Simulation summary

formula	symmetry	case	functional	remark	result	experimental value
GeSi2O6	C222	-1.5% uniaxial strain along [001]	HSE06@PBE	-	calculated band gap 6.58 eV	-
In2AlGaO6	R3	+0.75% shear strain between [1-100] and [0001]	GLLB-SC	-	mean electron effective mass 0.29 electron masses	-
TaGe	R-3m	-	DFT (LDA)	-	volume 18.6 Å³ per atom	-
Li3AlAs2Mo2O14	P-1	-	DFT-PBE	-	volume 11.6 Å³ per atom	volume 11.31 Å³/atom (298 K, diffraction)
Al2PBr	R-3m	-	DFT-PBE	-	volume 20.7 Å³ per atom	-
HfTaC2	R3m	-	PET-OMAD-S (machine-learned potential)	-	shear modulus (Hill average) 60.26 GPa; Young's modulus (Hill average) 163.4 GPa; elastic constant C11 278.9 GPa; elastic constant C12 149.9 GPa; elastic constant C13 139.7 GPa; elastic constant C33 288.9 GPa	HfTaC2 (alloy, Fm-3m): Young's modulus 523.8 GPa
ScNbO4 (scandium niobate)	P-4m2	at 20 GPa	DFT-PBE	-	volume 9.8 Å³ per atom	-
B1 lanthanum nitride	-	-	DFT-PBEsol	-	shear modulus (Hill average) 72.68 GPa; Young's modulus (Hill average) 183.6 GPa; elastic constant C11 225.2 GPa; elastic constant C12 81.30 GPa; elastic constant C44 73.16 GPa; Poisson's ratio (Hill average) 0.263	-
Sc2AlIn3N6	P2/m	-	DFT-PBEsol	-	calculated band gap 0.98 eV	-
La2WS6	R-3	at 3 GPa	rSCAN	doubtful	density of states within about 0.2 eV of the Fermi level 0.138 states/eV per atom	-
HfZr2CN2	I4mm	-	DFT-PBE	-	volume 12.3 Å³ per atom	-
ScNbPb4	I422	-	PET-OMat-S (machine-learned potential)	-	bulk modulus 56 GPa	-